With DFT-PBEsol, we obtain for AuBaSbTe3(010) in #11 (thickness t = 4.4 Å) a conduction band minimum below the vacuum level of 3.8 eV. With DFT (r2SCAN), we obtain for epsilon-InAu3 an a-axis length of 4.726 Å, a lattice parameter b of 6.025 Å, a c of 5.171 Å, a density of 15.92 g/cc, a mean NN distance of 2.914 Å and a shortest interatomic contact of 2.911 Å. Experiment gives it a = 4.746, b = 5.864, c = 5.168 Å (X-ray diffraction, on the paper's own axes). Calculations on the Ta-Nb-Mo-Al compound TaNbMoAl9 in #8 with DFT (r2SCAN) yield a density of electronic states g(E) within roughly 0.4 eV on either side of the Fermi level of 0.186 states/eV per atom, a spin polarization P close to the Fermi level of 16.19 % and a maximum site-projected spin moment of 0.509 μ_B. Calculations on Cd4BeSeS4 in #1 with DFT (r2SCAN) yield a cell volume per atom of 23 A^3/atom. Calculations on a neutral Co vacancy (next to 4 Co, 4 Ni and 4 Ru) in Ru-Co-Ni compound RuCo4Ni2 in #107 (35-site supercell) with DFT (r2SCAN) yield a density of electronic states g(E) within roughly 0.4 eV on either side of the Fermi level of 1.015 states/eV per atom, a spin polarization P close to the Fermi level of -48.60 %, a net magnetic moment of the simulation cell (spin only) of 45.2 μ_B and a maximum site-projected spin moment of 1.992 μ_B. Calculations on the (010) surface of Ag2Cr2SnS6 in C2/m (10.7 Å film) with DFT-PBEsol yield a VBM depth below vacuum of 5.2 eV. With GAM, we obtain for a neutral As vacancy (site 2 of 3) in indium aluminum arsenide (In3Al2As5) in #12 (30-site supercell) a density of electronic states g(E) within roughly 0.4 eV on either side of the Fermi level of 0.361 states/eV per atom. Calculations on a neutral N vacancy (next to 3 Hf and 3 Zr) in HfZr2TiN4 in P3m1 (32-atom cell, from the pure elements) with r2SCAN+rVV10 yield an E_form of 3.9 eV. Calculations on substitutional S on the Cl site in TiTl2FCl4 in #123 (1 out of 16) with hybrid DFT (HSE06) yield an a-axis length of 7.588 Å, a c of 3.955 Å, a mean nearest-neighbor distance d_NN of the dopant site of 2.147 Å and a per-atom volume change ΔV/V_0 of -0.531 %. Calculations on Zn substituting for Fe in FePt3 in P4/mmm (1 in 8) with DFT-PBEsol yield an a-axis length of 3.868 Å, a c of 3.834 Å, an average of the 12 shortest interatomic distances from the doping site of 2.741 Å and a per-atom volume change ΔV/V_0 of 0.114 %. With DFT-PBEsol, we obtain for Ag substituting for Mg (site 2 of 2) in MgSe in Pmmn (1 in 24) a net magnetic moment of the simulation cell (spin only) of 1 μ_B and a maximum site-projected spin moment of 0.191 μ_B. Calculations on substitutional Al on the Co site (site 1 of 2) in cobalt nickel silicide (Co3NiSi8) in #123 (1 out of 12) with DFT-PBEsol yield a substitution energy of 3.1 eV. With DFT-PBEsol, we obtain for substitutional Au on the Ni site (site 2 of 4) in Mn-Fe-Ni compound MnFe6Ni7 in #123 (7.14% Au substitution) a density of electronic states g(E) within roughly 0.4 eV on either side of the Fermi level of 0.910 states/eV per atom, a spin polarization P close to the Fermi level of -11.17 %, a net magnetic moment of the simulation cell (spin only) of 41.62 μ_B and a maximum site-projected spin moment of 2.641 μ_B. Calculations on a slab model of the (10-10) surface of Zr3C2N (parent-cubic {211} orientation, with a thickness of about 8 Å) with hybrid DFT (HSE06) yield a density of electronic states g(E) within roughly 0.2 eV on either side of the Fermi level of 0.419 states/eV per atom. With r2SCAN+rVV10, we obtain for the Zr-Pt-Pd-Al compound Zr3PtPd2Al3 in #157 a density of electronic states g(E) within roughly 0.4 eV on either side of the Fermi level of 0.636 states/eV per atom. With HISS, we obtain for the (11-20) surface of Ba2Pd6AlSb in R-3m (10.3 Å film) (remark: doubtful: it includes the strain energy of another functional's geometry) a γ_surf of 0.8 J m-2. Calculations on barium indium phosphide (BaInP) in #129 with HSEsol+SOC yield a calculated band gap of 0.0 eV. Calculations on the Ta-Mn-Ir compound TaMnIr2 in #123 with DFT-PBEsol yield an a-axis length of 3.872 Å and a c of 3.766 Å. Calculations on substitutional Co on the Al site (next to 8 Al and 4 Mn) in Mn-Al compound Mn5Al8 in #160 (1 out of 16) with PET-OMat-S (machine-learned potential) yield a substitution energy of -0.4 eV. With PET-OMat-S (machine-learned potential), we obtain for the Sr-Ca-Zn compound Sr4CaZn in #123 an incompressibility of 15 GPa. Calculations on the (100) surface of rubidium strontium bismuth oxide (RbSr2BiO5) in #71 (thickness t = 6.3 Å) with hybrid DFT (HSE06) yield a VBM depth below vacuum of 5.1 eV. With HSEsol, we obtain for a 2D form of gallium aluminum selenide (GaAlSe3) in #12 (1L) a conduction band minimum below the vacuum level of 4.3 eV. Calculations on Cd4SiGe3P4As4 in #1 with DFT (r2SCAN) yield a hole eff. mass (directional harmonic avg.) of 0.148 m_0 and an enthalpy of mixing ΔH_mix from the Cc end members CdSiPAs and CdGePAs of 0.710 meV atom⁻¹. With rev-vdW-DF2+SOC, we obtain for vanadium disulfide in #64 a magnetic moment of 0.2 μ_B/atom. Calculations on the (101) surface of Ti-Nb-Ga compound TiNb2Ga4 in #139 (thickness t = 8.4 Å) with hybrid DFT (HSE06) (remark: doubtful: it includes the strain energy of another functional's geometry) yield a γ_surf of 1.7 J m-2. With DFT-PBEsol, we obtain for a 2D form of HPbOI a calculated largest E_g near the Fermi energy of 2.573 eV and a calculated energy of the lowest unoccupied state relative to the highest occupied state of 2.573 eV. With SOGGA, we obtain for the Ru-Cu-Al compound RuCuAl2 in #225 a density of electronic states g(E) within roughly 0.4 eV on either side of the Fermi level of 0.417 states/eV per atom. With DFT-PBEsol, we obtain for a neutral B vacancy in cubic perovskite Rh3ScB (35-atom supercell, referenced to the pure elements) an E_form of 1.0 eV. Calculations on the (11-20) surface of Ba-Ir-In compound BaIrIn2 in #160 (thickness t = 4.7 Å) with DFT (LDA) yield a density of electronic states g(E) within roughly 0.2 eV on either side of the Fermi level of 0.773 states/eV per atom. With DFT (LDA), we obtain for substitutional Sb on the Se site in H2VSeO5 in #2 (1 out of 4) a net magnetic moment of the simulation cell (spin only) of 3.001 μ_B and a maximum site-projected spin moment of 0.931 μ_B. Calculations on cesium potassium bromide (CsK2Br3) in #139 with PET-OMat-S (machine-learned potential) yield a cell volume per atom of 43 A^3/atom. With DFT (r2SCAN), we obtain for InAlSi2S6 in #149 (remark: doubtful: it includes the strain energy of another functional's geometry) an enthalpy of mixing ΔH_mix from the P-31m end members InSiS3 and AlSiS3 of 8.062 meV atom⁻¹.